According to DFT-PBEsol, NpCo₂ (No. 227) (+1.5% (001) biaxial strain) has a cell volume per atom of 12.9 Å³ per atom. Experimentally, unstrained NpCo2 (Fd-3m) has a volume of 14.56 Å³/atom (diffraction).